DFT results

Calculations on Li2TaO3 (space group Immm, #71) with r²SCAN yield an energy of formation of -2.57 eV per atom.

With r²SCAN+rVV10, we obtain for Tl6W2TeO18 (space group P321, #150) an energy of formation of -1.33 eV per atom.

Calculations on NiMnGe2O6 (space group R-3, #148) with r²SCAN+U yield an energy of formation of -1.83 eV per atom.

Calculations on NaBaLaWO6 (space group Pnnn, #48) with r²SCAN yield an energy of formation of -2.86 eV per atom.

Calculations on TiTaCo3Ga (space group P3m1, #156) with r²SCAN yield an energy of formation of -0.39 eV per atom.

With r²SCAN+U, we obtain for phenacite-type dilithium molybdate an energy of formation of -2.24 eV per atom. Experimentally, Li2MoO4 (R-3) has a formation enthalpy of -1520 kJ/mol (298.15 K, National Bureau of Standards evaluation of thermochemical measurements).

With rev-vdW-DF2, we obtain for ScSe3 (space group P4/ncc) an energy of formation of -1.06 eV per atom.

With r²SCAN, we obtain for MgNi3Ga2 (space group P-3m1, #164) an energy of formation of -0.34 eV per atom.